formula; symmetry; system; experiment; method; remark; result
cubic RuSi15C16; I-43m; -; -; r2SCAN; -; bulk modulus 226 GPa
rutile tin(IV) oxide; -; -; band gap = 3.7 eV (rutile, 0 K); DD-RSH-CAM; -; calculated band gap by DD-RSH-CAM 4.14 eV
tetragonal Mo9NiSi6 (100); I-42m; nonmagnetic calculation; -; r2SCAN; -; surface energy 2.5 J/m²
orthorhombic Dy3Ni4Si4; Immm; -; -; r2SCAN; -; bulk modulus 132 GPa
Zr8TaSi7O32; I-4; -; -; PBE0; the magnetic order is undecided; "largest atomic moment 0.30 μB; magnetisation 0.02 T"
Cd(C4H3O2N2)Cl·H2O; P21/c; -; -; r2SCAN+rVV10; -; "shear modulus 10 GPa; Young's modulus 27 GPa"
monoclinic V5Te8; C2/m; -; -; r2SCAN; -; energy of formation -0.6 eV per atom
trigonal Bi2SbTe3; P-3m1; -; -; r2SCAN+rVV10; -; calculated band gap 0.0 eV
tetragonal Tl2CdGeTe4; I-42m; -; -; HSE06+D3; -; "calculated least direct gap 0.45 eV; calculated band gap with spin-orbit coupling 0.26 eV; density 7.74 g/cm³; energy above competing phases -20 meV/atom"
trigonal In2BiSe (11-20); P-3m1; -; -; r2SCAN+rVV10; -; ionization potential 4.7 eV
Mg5CdS6; C2/m; -; -; DD-r2SCANH with spin-orbit coupling; -; calculated band gap 3.8 eV
orthorhombic Hg2CdSe3; Imm2; -; -; r2SCAN; -; volume 29 Å³ per atom
monoclinic strontium monoaluminate; -; -; band gap = 6.5 eV; HSE06; -; "calculated least direct gap 6.10 eV; calculated band gap with spin-orbit coupling 6.02 eV"
RbGdCdSe3; Cmcm; (130) surface; -; r2SCAN+rVV10; -; surface energy 0.5 J/m²
Cu16TaP15N32; I-4; -; -; r2SCANh; -; volume 10 Å³ per atom
GaSiTe; R-3m; -; -; HSE06; -; "calculated least direct gap 1.72 eV; calculated band gap with spin-orbit coupling 1.29 eV"
low-pressure magnesium boronitride (11-20); -; -; -; r2SCAN; -; surface energy 1.2 J/m²
orthorhombic Ti3SbN (130); Cmcm; -; -; r2SCAN; on (130), with the saddle 0.53 eV below the gas; barrier to splitting gaseous H2O in r2SCAN 0.00 eV
Y2TiN3; Immm; -; -; r2SCAN; -; net moment 0.0 μB per atom
Zr2RhCu; P21/m; -; -; r2SCAN+rVV10; -; energy of formation -0.5 eV per atom
MgIn2SnAs4; I-42m; Ni on Sn's site; -; the study of a defect (r2SCAN+rVV10, along one configuration coordinate); -; width of the defect's emission band at half its height, at 300 K 0.18 eV
rhombohedral Y3Pd2 (0001); R-3; -; -; r2SCAN; -; adsorption energy of whole CH4 in r2SCAN -0.23 eV
Ga7AlMo8O32; Fmm2; -; -; r2SCAN+U; -; "largest atomic moment 0.54 μB; magnetisation 0.00 T; lead of parallel spins over the best other order -8 meV per magnetic atom"
cubic YbPd3B; Pm-3m; -; -; r2SCAN; -; net moment 0.0 μB per atom
chalcopyrite-type zinc germanium diphosphide; -; bismuth-on-germanium substitution (Bi_{Ge}); -; the study of a defect (r2SCAN, against HSE06's band edges); -; defect's formation energy in mid-gap, under the growth that favours it 2.06 eV
monoclinic strontium dialuminate (SrAl4O7); C2/c; -; -; r2SCAN; -; bulk modulus 114 GPa
hexagonal YIr3B2 (11-21); P6/mmm; sites: 1; -; RPA, on RPBE's structures; -; "adsorption energy of C in the RPA 1.18 eV; adsorption energy of O in the RPA -1.35 eV; adsorption energy of C less that of O in the RPA 2.53 eV"
triclinic Co8AuGe8Te7 (010); P1; -; -; r2SCAN; -; surface energy 0.8 J/m²
tetragonal BaAuZn2Ge; I4mm; neutral zinc vacancy (V_{Zn}), at the Zn-rich extreme; -; r2SCAN; -; defect formation energy 0.8 eV
monoclinic NaHgI3; C2/c; -; -; r2SCAN+rVV10; -; net moment 0.0 μB per atom
tetragonal Fe11Si5 (101); I4/mmm; -; -; r2SCAN; -; surface energy 2.0 J/m²
orthorhombic Sc5In2Bi2; Cmce; -; -; r2SCAN; -; volume 25 Å³ per atom